Compound & Symmetry & Case & Theory & Remark & Result & observed \\
\hline
ordered Ba$_{0.5}$Ca$_{0.5}$Ga$_{2}$O$_{4}$ & Imm2, orthorhombic & +2% (001) biaxial strain & PBEsol & - & E$_{strained}$ − E$_{unstrained}$ 4.891 meV/atom; direction-averaged in-plane stress σ$_{ip}$ (positive for tension) 2.947 GPa & - \\
ordered TlGaS$_{0.5}$Se$_{1.5}$ & P3m1, trigonal & - & PBE+D3(BJ) & - & single-crystal elastic constant C44 8.53 GPa & - \\
AlB2-type hafnium diboride & P6/mmm, hexagonal & +1.6% (0001) biaxial strain & PBEsol & - & a-axis length 3.176 angstrom; lattice parameter c 3.419 angstrom; ρ 11.13 g cm⁻³; ⟨d$_{NN}$⟩ 2.058 angstrom; min. B–1NN distance 1.834 angstrom; first-shell B bond distance (max.) 1.834 angstrom & unstrained HfB2 (hexagonal, P6/mmm): a = 3.142, c = 3.476 Å, density = 11.2 g/cm³ (theoretical density) \\
GaAlAsSb & R3m & +2% biaxial strain in the (0001) plane, other dimensions held & PBE & without LO-TO splitting & highest optical phonon frequency at Γ 330 cm⁻¹ & - \\
ZrGeSi2O8 & P2/m & +2% biaxial strain in the (100) plane, other dimensions held & PBE0@PBE & - & computed energy band gap 4.14 eV & - \\
B2 CoAl & Pm-3m & +2.25% uniaxial strain along [001] & r²SCAN & - & density of states N(E) averaged over approximately E$_{F}$ ± 0.2 eV 0.380 states/eV per atom & - \\
hexagonal molybdenum disilicide & - & +1% (0001) biaxial strain & PBE & - & volume 13.8 Å³/atom & unstrained MoSi2 (I4/mmm): volume = 13.42 Å³/atom (diffraction) \\
3R-MoS2 & R3m & - & PBEsol & - & effective mass of electrons 0.60 mₑ & MoS2 (P63/mmc): electron mass = 0.85 m_e (approximate, electron-doped surface layer, density of order 1e13 cm-2, ARPES) \\
InAg$_{3}$Au & R3m, rhombohedral & - & r²SCAN & - & ΔH$_{f}$ 0.02 eV atom⁻¹ & - \\
AlTa & R-3m, rhombohedral & - & PBEsol & - & density of states N(E) averaged over approximately E$_{F}$ ± 0.2 eV 0.636 states/eV per atom & - \\
CdZnTe2 & R-3m & - & PBEsol & - & volume 24.6 Å³/atom & - \\
wurtzite boron nitride & - & at 2 gigapascals & PBE & - & static dielectric constant ε$_{0}$ 6.8 & BN (phase not stated) at ambient pressure: static permittivity = 4.1 (bulk material) \\
TaNbO5 & P21/m & +1.6% biaxial strain in the (001) plane, other dimensions held & HSE06@PBE & - & computed smallest direct gap 4.901 eV & - \\
Sn & Fm-3m & - & PBEsol & - & ⟨d$_{NN}$⟩ 3.351 angstrom; a-axis length 4.739 angstrom; mean bond length between the Sn site and its 12 nearest neighbours 3.351 angstrom & - \\
B4N3P & P-6m2 & - & r2SCAN+D3(BJ) & - & ΔH$_{f}$ -0.30 eV atom⁻¹ & - \\
Na$_{2}$BiAsSnS$_{6}$ & P3, trigonal & - & MACE-MPA-0 (machine-learned potential) & - & volume 24.7 Å³/atom & - \\
epsilon-cobalt monosilicide & - & - & PBE & - & ρ 6.648 g cm⁻³; ⟨d$_{NN}$⟩ 2.316 angstrom; a-axis length 4.430 angstrom; mean bond length between the Si site and its 13 nearest neighbours 2.544 angstrom & density = 6.57 g/cm³, a = 4.444 Å (B20) \\
In2YAl3N6 & Cm & - & PBEsol & - & ρ 5.112 g cm⁻³; ⟨d$_{NN}$⟩ 1.960 angstrom; a-axis length 12.34 angstrom; lattice constant b 3.344 angstrom; lattice parameter c 7.839 angstrom; interaxial angle β in the conventional cell 103.9 ° & - \\
CdHgZn2Te4 & Cm & +2% uniaxial strain along [010] & PBE & - & E$_{strained}$ − E$_{unstrained}$ 1.640 meV/atom; longitudinal stress in uniaxial tension (+) or compression (−) 0.846 GPa & - \\
GaHgTe$_{2}$ & R-3m, rhombohedral & - & PBEsol & - & out-of-plane (c-axis) ρλ product 20.02 10⁻¹⁶ Ω m² & - \\
GaBP2 & P3m1 & -1% biaxial strain in the (0001) plane & SevenNet-0 (machine-learned potential) & - & lowest zone-center optical phonon frequency (negative if imaginary) 145.2 cm⁻¹ & - \\
Nb$_{2}$HfC$_{3}$ & C2/m, monoclinic & ordered, space group C2/m, 44% unlike pairs & LDA & doubtful: it includes the strain energy of another functional's geometry & ΔH$_{f}$ -0.77 eV atom⁻¹ & - \\
In5P3Bi2 & I-4m2 & - & r²SCAN & - & single-crystal elastic constant C44 27.73 GPa; Poisson's ratio (Hill) 0.303; isotropic aggregate V$_{P}$ 3.743 km s⁻¹; polycrystalline transverse sound velocity 1.989 km s⁻¹; Θ$_{D}$ (elastic) 212.1 K & - \\
ordered Fe$_{2}$As$_{0.5}$P$_{0.5}$ & P4mm, tetragonal & -1.2% (001) biaxial strain & revPBE & - & net magnetic moment μ 0.00 μ_B/atom & - \\